Calculated properties

MgHg3S3Se (R3m)
functional: PET-OMat-S (machine-learned potential)
V/N: 26.9 Å³/atom

CaMg$_{2}$Al$_{2}$ (Cm), at the lattice parameters of BaMg$_{2}$Al$_{2}$
functional: PBEsol
theoretical E$_{g}$: 0.00 eV

SnSi$_{5}$ (Imm2), 1.5 GPa
functional: PBEsol
V/N: 21.7 Å³/atom

wurtzite CdO, (11$\bar{2}$0) in-plane biaxial strain of +2%
functional: PET-OMat-S (machine-learned potential)
V/N: 17.3 Å³/atom
observed: unstrained CdO (Fm-3m): volume 12.95 Å³/atom (diffraction)

InSe, sheet, +0.5% biaxial strain in its plane
functional: CHGNet 0.3.0 (machine-learned potential)
remark: without LO-TO splitting
ω$_{max}$(Γ): 165 cm^-1

ordered SnS$_{0.5}$Se$_{0.5}$ (R$\bar{3}$m), 2 GPa
functional: HSE06@PBE
remark: doubtful: the gap is so narrow that the bands may be crossed or inverted
theoretical E$_{g}$: 0.14 eV

Na$_{2}$FeO$_{3}$ (Cmc2$_{1}$)
functional: LDA+U
maximum local spin moment: 3.199 μB

CuPt7 (Fm-3m), -0.5% uniaxial strain along [110]
functional: GFN1-xTB (tight binding)
strain energy per atom: 0.014 meV atom⁻¹
longitudinal stress in uniaxial tension (+) or compression (−): -0.194 GPa

6H-SiC (P63mc), +0.5% uniaxial strain along [11-20]
functional: GLLB-SC
direction-averaged hole mass m$_{h}$ (harmonic mean): 0.689 m_0
observed: unstrained SiC (6H, P63mc): hole mass 1 m_e (single overall value)

ordered Sn$_{0.5}$Si$_{0.5}$O$_{2}$ (Cmmm), (001) biaxial strain, ε$_{∥}$ = -1.5%, ε$_{⊥}$ = 0
functional: rigid-ion Morse (force field)
strain energy per atom: 9.071 meV atom⁻¹
mean in-plane normal stress in the tension-positive convention: -9.959 GPa

Co$_{2}$PdNiGe$_{4}$ (Pm), (001) in-plane biaxial strain of +1.5%
functional: r2SCAN
D(E) averaged from about 0.2 eV below to about 0.2 eV above E$_{F}$: 0.389 states/eV per atom

RuO$_{4}$ (C2/c)
functional: r2SCAN+D3(BJ)
electron band mass: 2.36 m_0

ordered Si$_{0.5}$Ge$_{0.5}$O$_{2}$ (P1), 4 GPa
functional: PBE0@PBE
theoretical E$_{g}$: 6.78 eV

TaCoGe$_{2}$Si$_{2}$ (R3m)
functional: MACE-MPA-0 (machine-learned potential)
minimum optical phonon frequency ω$_{min}$ at the Γ point (imaginary modes negative): 94.42 cm^-1

ordered Sn$_{0.125}$Si$_{0.875}$ (P3m1)
functional: PBE
D(E) averaged from about 0.2 eV below to about 0.2 eV above E$_{F}$: 0.090 states/eV per atom

grattarolaite (Fe$_{3}$PO$_{7}$), (0001) biaxial strain, ε$_{∥}$ = +2.4%, ε$_{⊥}$ = 0
functional: PBE
remark: not the ground state
magnetization M: 1.36 μB/atom